Simulation summary

GaCrTeO6 (space group P4_2nm) by r2SCAN+rVV10, without spin-orbit coupling, averaged at 300 K, over all directions => mean hole mass 5.83 mₑ
triclinic disilver dimolybdate, ion: Ag, by: vacancy, directions: 1 by r2SCAN (on a learned potential's structures, which DFT didn't relax again where its forces were small, with any size correction from that potential's own relaxations) (remark: here with no correction for the supercell's size) => migration barrier for Ag by vacancies along the easiest path 0.43 eV
CaPd3 (space group Pm-3m), neutral Pd vacancy by r2SCAN with the RPA's correction => energy of a vacancy of Pd with the RPA's correction 1.12 eV
half-Heusler MgAuSn (space group F-43m) by DFT (r2SCAN) => volume 22.2 Å³/atom [experiment: volume 21.95 Å³/atom (diffraction)]
GdPt2Sn (space group P6_3/mmc) by DFT (r2SCAN) => volume 20.5 Å³/atom [experiment: volume 20.15 Å³/atom (diffraction)]
MgCoNi (space group Amm2) by DFT (r2SCAN) => density 6.02 g/cm³, energy above competing phases 36 meV/atom, cohesive energy 3.76 eV/atom, states at Fermi level 0.63 per eV per atom
LaBi3Te6 (space group C2/m) by DFT (r2SCAN) => volume 37.9 Å³/atom
ZnGeTeO6 (space group P4_2nm) by DFT (r2SCAN) => bulk modulus 206 GPa